Calculated properties

With r2SCAN, we obtain for Bi2Cd2Sr (P-3m1) a net spin moment of 0.00 μB per atom.
With r2SCAN, of the electrons alone, at long wavelengths, we obtain for O7Pr2Sc2Sr (I4/mmm) a refraction index of 2.088 and a refractive index anisotropy (Δn) of 0.025.
With r2SCAN, we obtain for Ga2ILa2 (P-6m2) a net spin moment of 0.00 μB per atom.
Calculations on Be2ISb (I-42d) with DD-r2SCANH with spin-orbit coupling yield an energy by which the lowest direct gap exceeds the band gap with the DD-r2SCANH functional of 0.11 eV.
With r2SCAN+D4, we obtain for NbHS2 (P63/mmc) an electron effective mass m* of 0.79 m0.
With r2SCAN, we obtain for Al3As2Ge5Si2 (Pmm2) a calculated density of 4.00 g cm⁻³, an energy relative to the most stable decomposition products of 37 meV per atom, an energy of cohesion of 3.94 eV per atom and a Fermi-level density of states of 0.08 per eV per atom.
Calculations on zirconium monogermanide (ZrGe) (Cmcm) with a learned potential, at 300 K with vibrations, on a structure that the potential relaxed and DFT didn't yield a V(300 K) from an ML potential including phonons of 19.62 Å3/atom.
Calculations on Ge3Hg3O17Si5 (P1) with r2SCAN with independent particles and HSE06's gap, at long wavelengths yield an IPA birefringence Δn(0) in the static limit of 0.349 and a static refractive index in the independent-particle approximation of 1.75.
Calculations on TiP-type HfAs (P63/mmc) with r2SCAN yield an intraband plasma energy at the r2SCAN level of 3.08 eV, an electrical resistivity of a square nanowire 8 nm wide at 300 K (r2SCAN) of 55.0 μΩ cm, a ρph(77 K) from Ziman's formula with r2SCAN of 6.49 μΩ cm, a temperature coefficient of the phonon-limited resistivity at 300 K in r2SCAN of 0.35 % per K, a τ_Drude (300 K, r2SCAN) of 14.2 fs and a r2SCAN electrical resistivity anisotropy ratio (max/min) of 1.66.
Calculations on lithium borohydride (LiBH4) (F-43m) with HSE06 yield a calculated bandgap energy of 7.54 eV.
In the lab, MoO3 (orthorhombic alpha, Pnma) shows a highest zone-centre phonon of 996 cm⁻¹ (300 K, micro-Raman). Calculations on molybdenum trioxide (MoO3) (P31m) with r2SCAN (remark: without LO-TO splitting) yield a top zone-centre optical mode of 962 1/cm.
With HSE06, we obtain for MgO4TlV (Pnma) a calculated minimum direct band gap of 2.92 eV and a calculated band gap with SOC of 2.86 eV.